First-principles data

## zirconium dioxide (Pnma), temperature: 300
self-consistent phonons (a learned potential corrected by PBEsol, on DFT's structure as the potential relaxed it when warm) results
minimum static SCPH frequency in the superlattice at 300 K with a PBEsol-corrected potential: 37 1/cm
static SCPH frequency of the lowest cell-doubling mode at 300 K with a PBEsol-corrected potential: 37 1/cm
static SCPH frequency of the lowest Γ-point optical mode at 300 K with a PBEsol-corrected potential: 57 1/cm
σ^A (300 K, SCPH, PBEsol-corrected MLIP): 0.20
atomic volume at 300 K from SCPH with a PBEsol-corrected machine-learning potential: 11.76 A^3/atom
vibrational Helmholtz free energy F_vib at T = 300 K from SCPH calculations with a PBEsol-corrected interatomic potential: 47.9 meV per atom
experiment: ZrO2 (P21/c): volume = 11.72 Å³/atom (diffraction)

## CaAgBr3 (R-3c), temperature: 300
self-consistent phonons (a learned potential corrected by PBEsol, on DFT's structure as the potential relaxed it when warm) results
minimum static SCPH frequency in the superlattice at 300 K with a PBEsol-corrected potential: -10 1/cm
static SCPH frequency of the lowest cell-doubling mode at 300 K with a PBEsol-corrected potential: -9 1/cm
static SCPH frequency of the lowest Γ-point optical mode at 300 K with a PBEsol-corrected potential: -10 1/cm
lattice anharmonicity σ from SCPH at 300 K, structure optimised using a machine-learned force field with a PBEsol correction: 0.52
atomic volume at 300 K from SCPH with a PBEsol-corrected machine-learning potential: 30.10 A^3/atom